Computed values

When δ-YH2 (Fm-3m) is calculated with revPBE, the unit-cell parameter a is 5.235 Å. In experiments on it, a = 5.203 Å (CaF2 type).
When Cl3Re (R-3m, #166) is calculated with PET-MAD (a learned potential that was trained on r2SCAN), at its own relaxed structure and not DFT's, the E_f is -0.86 eV/atom. As measured, it has a formation enthalpy of -263.6 kJ/mol, or -0.683 eV/atom (hexagonal, 298 K).
When B6Eu (Pm-3m, #221) is calculated with rVV10, the volume per atom is 10.2 Å³ per atom. As measured, B6Eu (Pm-3m) has a volume of 10.51 Å³/atom (diffraction).
We ran an optimally tuned hybrid with spin-orbit coupling on InO4V (Cmcm, #63) (r²SCAN-relaxed geometry) and found that its calculated VBM–CBM gap is 5.34 eV.